First-principles data

In experiments on CuI (F-43m), the refractive index is 2.313 (at 671 nm) and the refractive index is 2.34 (printed as n_e).
Task: estimate the DFT-r2SCAN result for beta-CuI [P63mc, #186].
Answer: n_o 2.373 and index of refraction for c-polarized light 2.403